Calculated properties

With r²SCAN, we obtain for K3B6O10Br (space group R3m) an energy of formation of -2.53 eV/atom.
Calculations on A15 Nb3Pb with GGA-PBEsol yield an energy of formation of 0.07 eV/atom. In experiments on it, the formation enthalpy is -0.1078 eV/atom (high-temperature direct synthesis calorimetry).
Calculations on InVO4 (space group Cmcm) with PBE+U yield an energy of formation of -2.20 eV/atom.
Calculations on Mg2Cu (space group Fddd) with PET-MAD (a learned potential that was trained on r2SCAN), at its own relaxed structure and not DFT's yield an energy of formation of -0.10 eV/atom. Measurements on it find a formation enthalpy of -6.95 kcal/mol (298 K).
Calculations on hexagonal Na3Sb with PBE+D3 yield an energy of formation of -0.45 eV/atom. Experimentally, Na3Sb (P63/mmc) has a formation enthalpy of -47.2 kcal/mol (Na3Bi type, 298 K).
Calculations on Na2Te (space group Fm-3m) with r2SCAN+rVV10, corrected for spin-orbit coupling yield an energy of formation of -1.10 eV/atom. As measured, Na2Te (Fm-3m) has a formation enthalpy of -349.4 kJ/mol, or -1.207 eV/atom (298 K).
Calculations on Ce6Si4S17 (space group P-1) with RPBE yield an energy of formation of -1.41 eV/atom.
With PBE+U, we obtain for spinel Ag2MoO4 an energy of formation of -1.23 eV/atom. In experiments on Ag2MoO4 (Fd-3m), the formation enthalpy is -840.6 kJ/mol, or -1.245 eV/atom (298.15 K).
Calculations on antifluorite Li2Te with vdW-DF3-opt2 yield an energy of formation of -1.06 eV/atom. When it is measured, the formation enthalpy is -85 kcal/mol (298 K).
With MS2, we obtain for sulvanite Cu3NbS4 an energy of formation of -0.57 eV/atom.
With r²SCAN, we obtain for Ruddlesden-Popper Sr2TiO4 an energy of formation of -3.35 eV/atom. When it is measured, the formation enthalpy is -2288 kJ/mol (298 K, Kubaschewski's thermochemical tables).
Calculations on wurtzite-derived Zn2PN3 with r2SCAN0 yield an energy of formation of -0.62 eV/atom.
Calculations on MgTe2O5 (space group Pbcn) with r2SCAN+rVV10 yield an energy of formation of -1.66 eV/atom.
With r²SCAN, we obtain for pseudo-hollandite TlCr5Se8 an energy of formation of -0.83 eV/atom.
With RPBE, we obtain for Sb2O5 (space group C2/c) an energy of formation of -1.01 eV/atom. Experiment gives it a formation enthalpy of -232 kcal/mol (298 K).
With revTPSS, we obtain for Cs3Bi2I6Cl3 (space group P-3m1) an energy of formation of -1.18 eV/atom.
Calculations on Sr2SnS3F2 (space group Pnma) with BLYP yield an energy of formation of -2.23 eV/atom.
With PET-OMATPES (a learned potential that was trained on r2SCAN), at its own relaxed structure and not DFT's, we obtain for huanzalaite (MgWO4) an energy of formation of -2.61 eV/atom. As measured, it has a formation enthalpy of -366.3 kcal/mol (298 K).
With r2SCAN0, we obtain for LaFe4Sb12 (space group Im-3) an energy of formation of -0.06 eV/atom.
With GGA-PBE, we obtain for lacunar spinel AlV4S8 (space group F-43m) an energy of formation of -1.00 eV/atom.
Calculations on beta-K3AlF6 (space group I4/m) with r²SCAN yield an energy of formation of -3.43 eV/atom. When K3AlF6 (I41/a) is measured, the formation enthalpy is -3330 kJ/mol, or -3.45 eV/atom (298 K, thermochemical tables).
Calculations on BaV2O6·H2O (space group P212121) with r²SCAN yield an energy of formation of -2.41 eV/atom.
With BEEF-vdW, we obtain for Li2PbGeS4 (space group I-42m) an energy of formation of -0.86 eV/atom.
Calculations on orthorhombic LiCuVO4 with B3LYP yield an energy of formation of -2.08 eV/atom.